Simulation summary

With HSE06, we obtain for monoclinic Sr2Li2HfSe5 (space group C2/m, No. 12) (-1.5% biaxial strain parallel to (001)) a calculated lowest direct bandgap of 1.798 eV, an energy difference ΔE with respect to the unstrained lattice of 3.351 meV/atom and an average in-plane stress (σ_xx + σ_yy)/2 (tensile > 0) of -1.488 GPa. With HSE06, we obtain for tetragonal ZnAl2SnAs4 (space group I-42m, No. 121) a calculated lowest direct bandgap of 1.607 eV. With vdW-DF-cx, we obtain for orthorhombic zirconium orthogermanate (space group Cmmm, No. 65) a calculated lowest direct bandgap of 1.119 eV. With DD-PBE0, we obtain for monoclinic silicon monoarsenide a calculated lowest direct bandgap of 1.534 eV. In the lab, it shows a band gap of 1.45 eV (powder, diffuse reflectance). Calculations on Na2CaSbH (space group P4/mmm) with vdW-DF2 yield a calculated lowest direct bandgap of 1.513 eV. With B3LYP, we obtain for monoclinic CsRbAuSb (space group P21/m, No. 11) (at the lattice parameters of CsRbAgSb) a calculated lowest direct bandgap of 1.980 eV. With HSE06, we obtain for tetragonal Rb2Sc2F4Br3Cl (space group I4mm, No. 107) (-3% biaxial strain parallel to (001)) a calculated lowest direct bandgap of 5.159 eV. With HSE06, we obtain for orthorhombic TiGeO4 (space group Cmmm, No. 65) (uniaxial [001] strain of +1.5%) a calculated lowest direct bandgap of 2.831 eV. With r2SCAN, we obtain for rhombohedral Ag2PbSe2O8 (space group R-3m, No. 166) a calculated lowest direct bandgap of 2.620 eV. With HSE06, we obtain for Ba3CdTa2O9 (space group P-3m1) a calculated lowest direct bandgap of 5.312 eV. With HSE06+D3(BJ), we obtain for skippenite (Bi2Se2Te) (space group R-3m) a calculated lowest direct bandgap of 1.037 eV. In experiments on Bi2Se2Te (alloy, R-3m), the band gap is 0.25 eV (ARPES at 10-80 K). Calculations on monoclinic ordered Sn0.125Si0.875 (space group Cm, No. 8) (-0.8% biaxial strain parallel to (001)) with SCAN yield a calculated lowest direct bandgap of 0.768 eV. With TASK, we obtain for tetragonal aluminum monophosphide (space group P42/mnm, No. 136) (uniaxial [001] strain of +1.5%) a calculated lowest direct bandgap of 2.680 eV. In the lab, unstrained AlP (zincblende, F-43m) shows a smallest direct gap of 3.62 eV (300 K, excitonic gap, photoluminescence). Calculations on Al4PSb3 (space group P-4m2) with r2SCAN yield a calculated lowest direct bandgap of 1.153 eV. Calculations on Li2ScGaTe4 (space group I-4) with SCAN+rVV10 yield a calculated lowest direct bandgap of 1.883 eV. Calculations on wurtzite CdS (space group P63mc) (+2% uniaxial strain along [11-20]) with HSE06 yield a calculated lowest direct bandgap of 1.948 eV. In experiments on unstrained CdS (P63mc), the band gap is 2.4 eV (bulk). Calculations on GaAlSb2 (space group Pmn21) with r²SCAN+D4+SOC yield a calculated lowest direct bandgap of 0.567 eV. Calculations on tetragonal ordered CuGa0.5Al0.5Se2 (space group I-4, No. 82) with r²SCAN+D3(BJ) yield a calculated lowest direct bandgap of 1.067 eV. With GW (G0W0 from r²SCAN), we obtain for KCaI2Br (space group P1) a calculated lowest direct bandgap of 6.488 eV. Calculations on rhombohedral SnTiO3 (space group R-3m, No. 166) (at the lattice parameters of ZnTiO3) with HSE06 (remark: doubtful: a control may not isolate what it is meant to, or may not be quite as described) yield a calculated lowest direct bandgap of 1.376 eV. Calculations on 3R-molybdenum(IV) selenide (space group R3m, No. 160) ([1-100] axis strained by +1.5%, remaining dimensions unchanged) with HSE06+D3 yield a calculated lowest direct bandgap of 1.904 eV, an energy difference ΔE with respect to the unstrained lattice of 2.486 meV/atom and a uniaxial stress (tension positive) of 2.794 GPa. When unstrained MoSe2 (P63/mmc) is measured, the smallest direct gap is 1.42 eV (bulk). With HISS, we obtain for tetragonal AgAlSiSe4 (space group I-4, No. 82) (uniaxial [001] strain of -1%) a calculated lowest direct bandgap of 3.715 eV. With HSE06, we obtain for α-PbO2-type titanium(IV) oxide (strained +1.8% in shear between [001] and [100]) a calculated lowest direct bandgap of 4.255 eV. In experiments on unstrained TiO2 (anatase, I41/amd), the smallest direct gap is 3.98 eV (experiment quoted from earlier work). With HSE06, we obtain for wurtzite-derived Mg2SbN3 a calculated lowest direct bandgap of 2.698 eV. With PBEsol, we obtain for rhombohedral ordered In0.75Al0.25P0.75As0.25 (space group R3m, No. 160) (at the lattice parameters of In3AlP3Sb) a calculated lowest direct bandgap of 0.555 eV. Calculations on tetragonal Sr2ScAgO4 (space group P4/mmm, No. 123) with TASK yield a calculated lowest direct bandgap of 3.313 eV. With HSE06, we obtain for tetragonal Ba4PbO5 (space group I4, No. 79) ((001) in-plane biaxial strain of +3%, no out-of-plane cell relaxation) a calculated lowest direct bandgap of 3.965 eV. With DD-r²SCANH, we obtain for wurtzite zinc monoxide (space group P63mc, No. 186) (-0.8% biaxial strain parallel to (11-20)) a calculated lowest direct bandgap of 2.817 eV. Experimentally, unstrained ZnO (P63mc) has a band gap of 3.37 eV (300 K). With B3LYP, we obtain for trigonal ordered Pb2Hg0.5Zn0.5Te3 (space group P3m1, No. 156) a calculated lowest direct bandgap of 1.364 eV. With AK13, we obtain for triclinic MgZn2In2Se6 (space group P1, No. 1) (+2% biaxial strain parallel to (100)) a calculated lowest direct bandgap of 2.126 eV. Calculations on orthorhombic manganese aluminum germanide (space group Pnma, No. 62) (at the lattice parameters of MnAlSi) with PBEsol yield a calculated lowest direct bandgap of 0.664 eV. With HSE06, we obtain for RbCl2 (space group C2/m) (on the lattice of CsCl2) a calculated lowest direct bandgap of 4.332 eV.